Calculated properties

Within r²SCAN, the (10-11) face of Ca2SF2 (P-3m1) (9.0-Å-thick slab) is found to have an ionization potential of 2.4 eV.

Gallium substituting for cadmium (Ga_Cd) in Cd2HgSeTe2 (Cmc2_1) (x_Ga = 8.33%) was studied in TASK, where its computed widest gap near the Fermi level equals 0.964 eV and its computed gap between filled and empty levels equals 0.000 eV.

Beryllium substituting for copper (Be_Cu) in chalcopyrite CuInS2 (I-42d) (sublattice concentration 1/8) was studied in HSE06, where its computed widest gap near the Fermi level equals 1.176 eV and its computed gap between filled and empty levels equals 0.000 eV. As measured, undoped CuInS2 (I-42d) has a band gap of 1.56 eV (powder, optical transmission).

The (11-20) face of Ca3InO (P6_3/mmc) (13.7-Å-thick slab) was studied in HSE06, where its computed band gap equals 0.0 eV.

RuNiCuAl2 (I4mm) was studied in PET-OMat-S (machine-learned potential) (remark: without LO-TO splitting), where its highest zone-center phonon equals 326 cm-1.

Within r²SCAN, a thin (100)-oriented layer of SnTe5 (≈11 Å thick, Te → S substitution at the outermost Te sites) is found to have a work function of 6.0 eV.

NiAuZn3 (P2_1/m) was studied in r²SCAN, where its shortest distance between two atoms equals 2.547 Å.

A neutral nitrogen-site vacancy (V_N) (next to 3 Mo and 3 Ti) in HfTi2MoN4 (P-3m1) (supercell size: 32 atoms) was studied in rMS-RPBEl, where its density of states within about 0.4 eV of the Fermi level equals 0.514 states/eV per atom.